Simulation summary

crystal; space group; method; result; measured
Tl₂CoF₄; C2/m, #12; r2SCAN+U; volume 16.8 Å³/atom; -
Mg₂CdAs₂; Pm, #6; r2SCAN+rVV10; net magnetic moment 0.00 μB/atom; -
K₂FeBeH₆; P3̄m1, #164; DFT (r2SCAN); volume 11.2 Å³/atom; -
Li2CuGa; P4/nmm; DFT (r2SCAN); volume 13.8 Å³/atom; -
LaYSeS₂; Cmc2₁, #36; r2SCAN+rVV10; volume 25.2 Å³/atom; -
LiIrNbO₆; P4₂nm, #102; DFT (r2SCAN); volume 11.1 Å³/atom; -
Cs₆Pd₂Pt; P3̄m1, #164; DFT-PBE; calculated band gap 0.91 eV; -
Bi₂GeTeO₈; P1̄, #2; DFT (r2SCAN); energy above competing phases 23 meV/atom; -
Nb2CS2; R-3m; r2SCAN+rVV10; volume 15.9 Å³/atom; volume = 15.76 Å³/atom (diffraction)
Sr₂SeI₂; P3̄m1, #164; DFT-PBE; calculated least direct gap 3.53 eV; -
AuIrTeBr₂; C2/m, #12; r2SCAN+rVV10; volume 28.0 Å³/atom; -
MgPdCuAu; P4/nmm, #129; DFT (r2SCAN); formation energy -0.41 eV/atom; -